Sc6FeTe2 (P-62m): calculated and measured properties

Band gap. Experiment gives 0 eV (a metal, no gap). Calculations give 0.00 eV with DFT (LDA), 0.00 eV with DFT-PBEsol and 0.00 eV with DFT-r2SCAN.

Lattice constant a. Experiment gives 7.683 Å (polycrystal, 295 K, powder X-ray diffraction). Calculations give 7.62 Å with DFT-PBEsol.

Lattice constant c. Measurements give 3.823 Å (polycrystal, 1.5 K, neutron diffraction) and 3.838 Å (polycrystal, 295 K, powder X-ray diffraction). Calculations give 3.737 Å with DFT-PBEsol.